Computed values

With HSE06@PBE, we obtain for Mg1 O3 Si1 in R-3c, #167 a calculated E_gap of 5.69 eV. In experiments on Mg1 O3 Si1 (enstatite, Pbca), the band gap is 8.8 eV (300 K, normal-incidence specular reflectance).
Calculations on Hf1 N2 Ti1 in R-3m, #166 with GGA-PBEsol yield a cell volume per atom of 10.4 Å³ per atom.
With r²SCAN, we obtain for rock-salt ZrN in Fm-3m a D(E) averaged from about 0.2 eV below to about 0.2 eV above E_F of 0.327 states/eV per atom, an average band velocity magnitude at E_F of 10.38 10⁵ m/s, a direction-averaged ω_p of 8.914 eV and a direction-averaged ρλ of 6.659 10⁻¹⁶ Ω m². In the lab, ZrN (Fm-3m) shows a plasma energy of 8.07 eV (at room temperature, by spectroscopic ellipsometry, on an epitaxial film).
With GGA-PBEsol, we obtain for Al1 In1 N2 in P3m1, #156 ((10-10) biaxial strain, ε_∥ = -3.6%, ε_⊥ = 0) a mean nearest-neighbour distance of 1.906 angstrom, a minimum first-shell distance around N of 1.822 angstrom and a longest N–X distance (X = first-shell neighbor) of 2.115 angstrom.
Calculations on Al1 Cu1 Pt2 in P4/mmm, #123 with GGA-PBEsol (remark: without LO-TO splitting) yield a top zone-centre optical mode of 266 cm^-1.
With GGA-PBEsol, we obtain for Be1 Hg1 S2 in R3m, #160 (+3.6% axial strain along [0001] at fixed cross-section) a directional harmonic mean hole mass ⟨1/m_h*⟩⁻¹ of 0.252 m_0, a total energy per atom referenced to zero strain of 12.57 meV/atom and a σ (uniaxial, tension positive) of 5.830 GPa.
Calculations on Al3PSb2 in P3m1 (on the lattice of Al3PAs2) with GGA-PBEsol yield a mean nearest-neighbour distance of 2.389 angstrom and a mean distance between the antimony site and the 4 closest atoms of 2.493 angstrom.
Calculations on Ga1 H1 Pb1 Sn1 in P3m1, #156 with GGA-PBEsol yield a cell volume per atom of 20.4 Å³ per atom.